Simulation summary

Calculations on MgHf<sub>2</sub>N<sub>3</sub> (Pnma) with DFT-r2SCAN yield an average volume per atom of 11 A^3/atom. With DFT-r2SCAN, we obtain for W<sub>2</sub>AlC (P6<sub>3</sub>/mmc) a modulus of rigidity of 76 GPa and an E-modulus of 202 GPa. Calculations on Zr<sub>6</sub>CoBi<sub>2</sub> (P-62m) with DFT-r2SCAN yield a lowest energy change on exchanging the positions of two dissimilar atoms of 1.77 eV. Calculations on the (001) surface of LiC5O4NH8 (P1) with band alignment in G0W0 (on r2SCAN's bands) (remark: from the mean of two unlike faces) yield an IP (G0W0) of 8.21 eV and an electron affinity χ of the lowest-energy surface from G_0W_0 of -0.65 eV. With an estimate of Ce³⁺'s light (PBEsol ΔSCF and a learned potential's force constants, scaled to measurement), we obtain for NaLuCl<sub>4</sub> (Pbcn) a predicted energy of the 5d–4f luminescence of Ce³⁺ of 3.51 eV. Calculations on SrPd<sub>3</sub>Bi<sub>2</sub> (C2/m) with DFT-r2SCAN yield a modulus of rigidity of 18 GPa and an E-modulus of 51 GPa. With DFT-r2SCAN, we obtain for NiGeAs (Pmn2<sub>1</sub>) a mass per unit volume of 7.30 g/cc, a formation energy with respect to competing phases of 37 meV atom⁻¹, an energy of cohesion of 3.99 eV atom⁻¹ and a Fermi-level density of states of 0.18 per eV per atom. With DFT-r2SCAN, we obtain for Co<sub>7</sub>Pd<sub>24</sub>As (Pm-3m) a mass per unit volume of 11.01 g/cc, a formation energy with respect to competing phases of 53 meV atom⁻¹, an energy of cohesion of 4.22 eV atom⁻¹ and a Fermi-level density of states of 0.84 per eV per atom. With DFT-r2SCAN, we obtain for Nd<sub>3</sub>SbO<sub>7</sub> (Cmcm) a position of the hole polaron level relative to the valence band edge of 1.41 eV and a stabilisation energy of the self-trapped hole relative to the delocalised hole of 0.452 eV. Calculations on the (210) surface of Cd2Si2AsP3 (C2) with DFT-r2SCAN yield an E<sub>surf</sub> of 0.8 J/m^2. Calculations on dicalcium aluminate (Ima2) (ion: Cu, by: interstitial, directions: 1) with a search for hops corrected in HSE06 (with a learned potential, which alone relaxed some or all structures) (remark: here with no correction for the supercell's size) yield a HSE06 migration barrier of interstitial Cu along the lowest-energy path of 0.46 eV. Calculations on rock-salt gallium(III) nitride (Fm-3m) with DFT-HSE06 yield a computed smallest direct band-gap energy E<sub>g</sub>,dir of 4.14 eV and a computed band gap in the presence of spin-orbit coupling of 1.90 eV. When GaN (wurtzite, P63mc) is measured, the band gap is 3.4 eV (optical) and the band gap is 3.5 eV. With r2SCAN, against HSE06's band edges, we obtain for Mn on In's site in CuAu-ordered InGaP2 (P-4m2) an E<sub>C</sub> − E<sub>D</sub> of 1.68 eV, an acceptor charge transition level referenced to the VBM of 0.55 eV and a deepest defect level measured from the nearest band edge of 0.55 eV. Calculations on Pd<sub>2</sub>BiSe (P-6m2) with r2SCAN+rVV10 yield a mass per unit volume of 10.21 g/cc, an energy of cohesion of 3.84 eV atom⁻¹ and a Fermi-level density of states of 0.513 per eV per atom. Calculations on KTl<sub>3</sub>Se<sub>2</sub> (C2/m) with r2SCAN+rVV10 yield a mass per unit volume of 7.03 g/cc, a formation energy with respect to competing phases of 22 meV atom⁻¹ and an energy of cohesion of 2.86 eV atom⁻¹. With DFT-r2SCAN, we obtain for LuZrCo<sub>4</sub>B<sub>4</sub> (P4/mmm) a bulk modulus B of 179 GPa.